Computed values

crystal; space group; system; method; remark; result; measured
InScO3; P3m1; +2.4% biaxial strain in the (11-20) plane, other dimensions held; GLLB-SC; -; electron band mass 0.38 mₑ; -
Mn₃Sn; I4/mmm, #139; +3.6% biaxial strain parallel to (001); GGA-PBE; -; "D(E) averaged from about 0.2 eV below to about 0.2 eV above EF 0.652 states/eV per atom; Fermi-surface average of vF 2.624 10⁵ m/s; spin polarisation of the electronic states near the Fermi level -59.79 %; largest single-site spin moment (m_max) 3.119 μB"; unstrained Mn3Sn (phase not stated): ordered moment 3 μB (for Mn, approximate, non-collinear 120 degree order)
MnPt₄Ni₃; P4mm, #99; -; GGA-PBEsol; -; "density ρ 16.03 g cm⁻³; average nearest-neighbor distance ⟨dNN⟩ 2.572 Å; cell parameter a 3.764 Å; c-axis lattice parameter 7.397 Å; ⟨dNN⟩ (Mn site, 12-fold coordination) 2.654 Å"; -
ZnSiN2; R3m; -; optB88-vdW; -; volume 11 Å3/atom; -
ThOs₂B₂; Fddd, #70; +1% biaxial strain parallel to (010); SevenNet-l3i5 (machine-learned potential); without LO-TO splitting; highest phonon wavenumber at q = 0 (without LO–TO splitting) 787 1/cm; -
KLiTa₂S₆; Cmmm, #65; -; GGA-PBEsol; -; ΔEf -0.9 eV per atom; -
Cu (copper); -; -; GGA-PBEsol; doubtful; "vL (polycrystal) 5.316 km s⁻¹; vt (polycrystal) 2.565 km s⁻¹; Debye temperature (elastic) 382.9 K"; longitudinal speed of sound 4.7 km/s (polycrystal, 293 K), transverse speed of sound 2325 m/s (298 K, annealed), Debye temperature 315 K (fcc, 298 K)
Sc₂YGa₃N₆; Cm, #8; -; MACE-MPA-0 (machine-learned potential); without LO-TO splitting; highest phonon wavenumber at q = 0 (without LO–TO splitting) 616 1/cm; -
SnHfS₄; Cmmm, #65; -; r2SCAN+rVV10; -; theoretical bandgap energy 0.0 eV; -
InGa₄As₅; R3m, #160; -; GGA-PBE; -; "density ρ 5.129 g cm⁻³; average nearest-neighbor distance ⟨dNN⟩ 2.501 Å; cell parameter a 4.126 Å; c-axis lattice parameter 50.63 Å; ⟨dNN⟩ (As site, 4-fold coordination) 2.529 Å"; -
InScY₄N₆; P6̄m2, #187; -; MACE-MPA-0 (machine-learned potential); -; lowest ω_opt(Γ) (< 0 if imaginary) 86.61 1/cm; -
KInHf₂O₆; P4/mmm, #123; -; GGA-PBEsol; -; volume 13 Å3/atom; -
Ti₄C₃N; Pm3̄m, #221; -; SevenNet-0 (machine-learned potential); without LO-TO splitting; highest phonon wavenumber at q = 0 (without LO–TO splitting) 622 1/cm; -
TiZn; P6̄m2, #187; -; GGA-PBEsol; -; volume 15 Å3/atom; -
ZrWSe₄; -; 2D form; PBE+SOC; doubtful; D(E) averaged from about 0.2 eV below to about 0.2 eV above EF 0.523 states/eV per atom; -
rock-salt niobium carbide; -; -; DFT-LDA; -; volume 11 Å3/atom; volume 11.16 Å³/atom (diffraction)
Cd₆S₄SeTe; P3m1, #156; -; Stillinger-Weber (force field); -; bulk modulus B0 57 GPa; -
InAl₃Sb₄; Pmm2, #25; -; r²SCAN; -; "density ρ 4.780 g cm⁻³; average nearest-neighbor distance ⟨dNN⟩ 2.717 Å; cell parameter a 4.553 Å; cell length b 6.064 Å; c-axis lattice parameter 8.592 Å; ⟨dNN⟩ (In site, 5-fold coordination) 2.917 Å"; -
hexagonal nickel(II) sulfide; -; -2.4% biaxial strain parallel to (0001); DFT-LDA; -; volume 12 Å3/atom; unstrained NiS (P63/mmc): volume 13.60 Å³/atom (diffraction)
Ga₇PAs₆; R3, #146; at the lattice parameters of In₇PAs₆; r²SCAN; -; "average nearest-neighbor distance ⟨dNN⟩ 2.607 Å; ⟨dNN⟩ (Ga site, 4-fold coordination) 2.632 Å"; -
MoZr₅N₆; P6̄m2, #187; at the lattice parameters of HfZr₅N₆; GGA-PBEsol; -; D(E) averaged from about 0.4 eV below to about 0.4 eV above EF 0.422 states/eV per atom; -
Ru2PtNiAl4; P4/mmm; -; MACE-MPA-0 (machine-learned potential); -; lowest ω_opt(Γ) (< 0 if imaginary) 77.13 1/cm; -
Hf3Nb3CN5; P2/m; -; GGA-PBEsol; -; ΔEf -1.5 eV per atom; -
cubic neodymium aluminate; -; -; GGA-PBE; -; "D(E) averaged from about 0.2 eV below to about 0.2 eV above EF 1.377 states/eV per atom; spin polarisation of the electronic states near the Fermi level 100 %; largest single-site spin moment (m_max) 2.858 μB"; -
Na₂AgAl₃O₆; C2/c, #15; -; GGA-PBEsol; -; volume 10 Å3/atom; -
Cd₂SSe; -; 2D form; GGA-PBE; doubtful; ionization energy 5.1 eV; -
MgZnSe2; P3m1; +0.5% uniaxial strain along [1-100]; MACE-MPA-0 (machine-learned potential); without LO-TO splitting; highest phonon wavenumber at q = 0 (without LO–TO splitting) 272 1/cm; -
GeSb₂Se₂Te₂; R3m, #160; -; rev-vdW-DF2; -; "cell parameter a 4.160 Å; c-axis lattice parameter 39.95 Å; density ρ 6.069 g cm⁻³; average nearest-neighbor distance ⟨dNN⟩ 2.878 Å; shortest bond length from Te to its first coordination sphere 2.816 Å; longest center-to-vertex distance in the Te coordination polyhedron 3.185 Å"; -
InAl₂AsSb₂; Cm, #8; -; GW (G0W0@PBE); -; theoretical bandgap energy 1.2 eV; -
PbAl₂TiO₆; Imm2, #44; at the lattice parameters of PbAl₂HfO₆; GGA-PBE; -; "average nearest-neighbor distance ⟨dNN⟩ 1.941 Å; ⟨dNN⟩ (Ti site, 5-fold coordination) 2.005 Å"; -
LaCrO₂S; P4/mmm, #123; -; PET-OMat-S (machine-learned potential); not the ground state; "arithmetic mean of the Voigt and Reuss shear moduli 68.31 GPa; aggregate Young's modulus Y (VRH) 174.2 GPa; elastic tensor component C11 265.7 GPa; elastic tensor component C12 131.4 GPa; elastic tensor component C13 27.34 GPa; elastic tensor component C33 269.4 GPa"; -
Ni3Ag3Sn2; Pmm2; -; SevenNet-0 (machine-learned potential); -; bulk modulus B0 98 GPa; -